Task: estimate the PET-OMat-S (machine-learned potential) result for Ba2Ge6Te7Se (space group No. 8).
Answer: formation energy -0.48 eV per atom

Q: What does LDA give for cubic SnCs2Br6?
A: The formation energy is -1.61 eV per atom.

Q: What does GGA-PBEsol give for BaPt2In (space group R-3m)?
A: The formation energy is -0.63 eV per atom.

Q: What does r²SCAN give for Ni5Co6 (space group No. 2)?
A: The formation energy is -0.01 eV per atom.

Q: What does PET-MAD-S 1.6 (machine-learned potential) give for Zr6RuSi2 (space group P-62m)?
A: The formation energy is -0.61 eV per atom.

Task: estimate the HSE result for GeGaF5 (space group No. 15) (remark: doubtful: it includes the strain energy of another functional's geometry).
Answer: formation energy -2.45 eV per atom

Task: estimate the r²SCAN result for BaMgZr2O6 (space group I-42m).
Answer: formation energy -3.36 eV per atom

Task: estimate the MACE-MPA-0 (machine-learned potential) result for ZnBaS2 (space group No. 84).
Answer: formation energy -1.35 eV per atom

Task: estimate the r²SCAN result for Ni5Fe (space group No. 123).
Answer: formation energy -0.03 eV per atom

Task: estimate the r2SCAN+rVV10+SOC result for Pb2CdSn2S5 (space group R-3m) (remark: doubtful: it includes the strain energy of another functional's geometry).
Answer: formation energy -0.58 eV per atom

Task: estimate the r²SCAN result for CdPdCa (space group No. 62).
Answer: formation energy -0.63 eV per atom

Task: estimate the HSE result for Mo2W3TaN6 (space group No. 156) (remark: doubtful: it includes the strain energy of another functional's geometry).
Answer: formation energy -0.08 eV per atom

Task: estimate the BEEF-vdW result for V7Si (space group I4/mmm) (remark: doubtful: it includes the strain energy of another functional's geometry).
Answer: formation energy -0.17 eV per atom

Q: What does LDA give for TiMg2SiN4 (space group No. 31) (remark: doubtful: it includes the strain energy of another functional's geometry)?
A: The formation energy is -1.45 eV per atom.

Task: estimate the WC result for MgCaB8 (space group No. 31) (remark: doubtful: it includes the strain energy of another functional's geometry).
Answer: formation energy -0.23 eV per atom

Task: estimate the GGA-PBEsol result for Zn2MgS3 (space group No. 36).
Answer: formation energy -1.01 eV per atom

Q: What does rVV10 give for a sheet of VTeSe4 (space group C2/m) (1 layer)?
A: The formation energy is -0.15 eV per atom.

Task: estimate the optB88-vdW result for PtNbGe (space group No. 62) (remark: doubtful: it includes the strain energy of another functional's geometry).
Answer: formation energy -0.41 eV per atom

Task: estimate the GGA-PBEsol result for Al2Ge2O7 (space group No. 14).
Answer: formation energy -2.29 eV per atom

Task: estimate the WC result for MoTiHf6C6N2 (space group No. 44) (remark: doubtful: it includes the strain energy of another functional's geometry).
Answer: formation energy -1.14 eV per atom

Task: estimate the GGA-PBEsol result for Mg4In4Sn (space group I4/mmm).
Answer: formation energy -0.09 eV per atom

Q: What does PET-OMat-S (machine-learned potential) give for Ga2ZnPd2Y (space group No. 164)?
A: The formation energy is -0.68 eV per atom.

Q: What does MS-B86bl give for PtTe5 (space group Cmmm) (remark: doubtful: it includes the strain energy of another functional's geometry)?
A: The formation energy is -0.17 eV per atom.

Q: What does HSE give for Ag2Rb4PAs (space group No. 38)?
A: The formation energy is -0.37 eV per atom.

Q: What does SevenNet-l3i5 (machine-learned potential) give for WMoS2Te2 (space group P-3m1) (remark: doubtful: it includes the strain energy of another functional's geometry)?
A: The formation energy is -0.48 eV per atom.

Q: What does GGA-PBEsol give for Al4Co2Ru3Nb (space group No. 99)?
A: The formation energy is -0.55 eV per atom.

Task: estimate the HSE06+D3(BJ) result for a two-dimensional structure of NbSe5 (space group No. 63) (1L nanosheet) (remark: doubtful: it includes the strain energy of another functional's geometry).
Answer: formation energy -0.31 eV per atom

Task: estimate the GGA-PBEsol result for beta-Cu4Ti.
Answer: formation energy -0.10 eV per atom
In experiments on it, the formation enthalpy is -27.65 kJ/mol (calorimetry).

Task: estimate the rev-vdW-DF2 result for Cu2SiGeO6 (space group No. 25).
Answer: formation energy -1.61 eV per atom

Task: estimate the GGA-PBEsol result for IrAsTe (space group No. 29) (remark: doubtful: two programs disagree under PBEsol).
Answer: formation energy -0.46 eV per atom

Task: estimate the GGA-PBEsol result for Ti2NbHfC4 (space group No. 8).
Answer: formation energy -0.87 eV per atom

Q: What does GGA-PBEsol give for Sr2Pd3AuSnGe3 (space group Cm)?
A: The formation energy is -0.68 eV per atom.